Formula	Space group	System	Functional	Remark	Average volume per atom [A^3/atom]	lab value
Mg2SnSe3	P-3m1, no. 164	-	LDA	-	21.9	-
Sr2ZrTiO6	Pmm2	at 8 GPa	rigid-ion Morse (force field)	doubtful	12.8	-
perovskite strontium tin oxide	Pnma, no. 62	under uniaxial strain of +2% in the [010] direction	rigid-ion Morse (force field)	-	13.5	unstrained SrSnO3 (Pnma): volume 13.07 Å³/atom (diffraction)
B11 TiAg	P4/nmm	-	MACE-MPA-0 (machine-learned potential)	-	17.3	TiAg (P4/mmm): volume 17.17 Å³/atom (diffraction)
ZrTaNb2N4	P-6m2, no. 187	under uniaxial strain of +1.5% in the [0001] direction	PET-MAD-S 1.6 (machine-learned potential)	-	11.1	-
CaHfTa2O8	P2, no. 3	under uniaxial strain of -2.4% in the [001] direction	optB88-vdW	-	12.4	-
InGa4Al3N8	Cm, no. 8	under uniaxial strain of +2% in the [001] direction	SevenNet-0 (machine-learned potential)	-	11.9	-
CdO (cadmium monoxide)	P4/nmm, no. 129	-	LDA	-	12.5	CdO (Fm-3m): volume 12.95 Å³/atom (diffraction)